Computed values

Formula, Symmetry, Method, Average volume per atom [Å^3/atom], measured
Lu2CdO4, No. 227, HSE06, 15, -
KCuCo3O8, C2/m, r2SCAN+U, 14, -
MgHfO3, No. 62, PBE, 12, -
TaBO4, No. 31, r2SCAN, 13, TaBO4 (I41/amd): volume 8.82 Å³/atom (diffraction)
BaCuF4, No. 140, r2SCAN+rVV10, 16, BaCuF4 (Cmc21): volume 14.46 Å³/atom (diffraction)
CsP2ON3, Imma, r2SCAN+rVV10, 14, -
LaRh3, No. 166, PBE, 18, volume 18.06 Å³/atom (diffraction)
Sr4CaSb4, No. 64, r2SCAN+rVV10, 34, -